DFT results

- BiBr2Ca4P (P2/m, No. 10): r2SCAN (remark: without LO-TO splitting) top optical phonon 256 cm-1
- Nb2Ru (P-3m1, No. 164), at 2 gigapascals: r2SCAN (remark: without LO-TO splitting) top optical phonon 250 cm-1
- α-quartz germanium oxide (P3_121, No. 152): PBEsol (remark: without LO-TO splitting) top optical phonon 903 cm-1; vs experiment: highest zone-centre phonon 960 cm⁻¹ (Raman)
- Al3As2B2P3 (R3m, No. 160), (0001)-plane biaxial strain: +1.5%, cell clamped out of plane: HSE06 (remark: without LO-TO splitting) top optical phonon 750 cm-1